{"compound": "Hf3Si3N8", "space_group": "P-6, hexagonal", "method": "DFT-PBE", "atomic volume [Å^3/atom]": 13.7}
{"compound": "Ga2AlPAs2", "space_group": "P3m1", "system": "+0.75% biaxial strain in the (11-20) plane", "method": "GFN1-xTB (tight binding)", "atomic volume [Å^3/atom]": 23.1}
{"compound": "bcc Al", "method": "LAK", "atomic volume [Å^3/atom]": 16.1, "experiment": "Al (Fm-3m): volume 16.60 Å³/atom (diffraction)"}
{"compound": "ordered MgTe0.25Se0.25S0.5", "space_group": "Cm, monoclinic", "method": "MS2", "atomic volume [Å^3/atom]": 26.0}